Calculated properties

According to DFT (PBE), ordered GaAs₀.₅Sb₀.₅(112̄0) (space group R3m) (8.3 Å film) has a computed minimum vertical band gap of 1.077 eV. When bulk GaAs0.5Sb0.5 (alloy, F-43m) is measured, the band gap is 0.81 eV.

At the hybrid DFT (HSE06) level, the (001) surface of MgO (space group Fm-3m) (12.7 Å film) shows a computed minimum vertical band gap of 4.955 eV. Experimentally, bulk MgO (Fm-3m) has a band gap of 7.6 eV.

According to DFT (PBE), Cu₃In₂O₆Y(010) (space group C2/m) (5.1 Å film) has a computed minimum vertical band gap of 0.955 eV.

According to LDA (VWN), an atomically thin sheet of γ-GaSe (2 layers) has a computed minimum vertical band gap of 1.377 eV. In the lab, GaSe (R3m) shows a band gap of 2.3 eV (film, doped, 3 layers, 77 K, Scanning tunnelling spectroscopy).

According to PBE+D3(BJ), the (11-20) surface of RbLuSe2 (space group R-3m) (6.2 Å film) has a computed minimum vertical band gap of 1.518 eV.

According to HSE06@PBE, AlGaInN₃(010) (space group Cm) (9.8 Å film) has a computed minimum vertical band gap of 2.346 eV.

At the HSE06@PBE level, zinc-blende AlP(110) (5.8 Å film) shows a computed minimum vertical band gap of 1.295 eV. As measured, bulk AlP (F-43m) has a smallest direct gap of 3.6 eV (298 K, at zone centre).

According to DFT (r2SCAN), wurtzite MgTe(101̄0) (4.0 Å film) has a computed minimum vertical band gap of 3.479 eV. In experiments on bulk MgTe (β, wurtzite, P63mc), the band gap is 3.49 eV (direct).

At the HSE06@PBE level, C (space group Fd3̄m) shows a computed minimum vertical band gap of 6.903 eV. Experimentally, it has a smallest direct gap of 7.4 eV (diamond, 300 K).

According to MS2, a sheet of ZrPtS2Se2 (space group Pm) (1 layer) has a computed minimum vertical band gap of 1.337 eV.

According to HSE06@PBE, GeO₄Zr(010) (space group Cmmm) (16.9 Å film) has a computed minimum vertical band gap of 2.794 eV.

According to HSE03, an atomically thin sheet of Se₆Sn₂Zr (space group C2/m) (1 layer) has a computed minimum vertical band gap of 1.326 eV.

At the DFT (LDA) level, ordered Sn₀.₅Ge₀.₅Se(110) (space group Cmc2₁) (8.3 Å film) shows a computed minimum vertical band gap of 0.865 eV.

According to HSE06@PBE, OZn(101̄0) (8.5 Å film) has a computed minimum vertical band gap of 2.680 eV. Measurements on bulk OZn (P63mc) find a band gap of 3.35 eV (300 K).

According to DFT (PBEsol), GeMgN₂(112̄0) (space group P3m1) (16.0 Å film) has a computed minimum vertical band gap of 0.591 eV. Experimentally, GeMgN2 (Pna21) has a band gap of 4.28 eV (film, optical transmittance).

At the HSEsol level, ordered Ga₀.₅Al₀.₅Sb₀.₅As₀.₅(112̄0) (space group R3m) (6.3 Å film) shows a computed minimum vertical band gap of 0.826 eV.